Mg2CuAs2O8(001) [P-1], 18.6 Å thick layer by HISS -> highest spin moment of any atom 0.798 μ_B
Rb2Co2NiS4 [Fmmm], (110) surface, 7.3 Å film by vdW-DF2 -> highest spin moment of any atom 1.542 μ_B
Cs3CrF6 [Fm-3m] by r2SCAN+rVV10 -> highest spin moment of any atom 2.544 μ_B
CsYMnBr6(11-20) [P312], 10.5 Å thick layer by DFT-r2SCAN -> highest spin moment of any atom 4.602 μ_B
Cu2CrGaO4 [C2/m] by DFT-r2SCAN -> highest spin moment of any atom 2.557 μ_B
CaAcOsO6 [P312] by DFT-HSE06 -> highest spin moment of any atom 0.677 μ_B
MgZn2CoF8 [P-1] by DFT-r2SCAN -> highest spin moment of any atom 2.768 μ_B, ΔE_mix vs. C2/m Mg3CoF8 and C2/m Zn3CoF8 1.503 meV/atom
Sr2PtH4 [I4/mmm], Co on the Pt site (Co_Pt), 1 out of 5 by r2SCAN+rVV10 (remark: doubtful: differences from other cells or methods may come from unequal k-meshes, smearings or other settings) -> highest spin moment of any atom 1.121 μ_B
Rb2CaBr4 [C2/m], S on the Br site (S_Br) (next to 2 Ca), 1 out of 20 by DFT-HSE06 (remark: doubtful: two programs disagree under PBEsol) -> highest spin moment of any atom 0.764 μ_B
Tl2VCl3F3 [Fmm2] by SCAN+rVV10 -> highest spin moment of any atom 0.963 μ_B
RbFeSe2 [C2/c] by DFT-r2SCAN -> highest spin moment of any atom 3.429 μ_B; vs observed: ordered moment 2.66 μB (for Fe, by neutron diffraction)
Cs4FeO3 [P-1] by r2SCAN+rVV10 -> highest spin moment of any atom 3.265 μ_B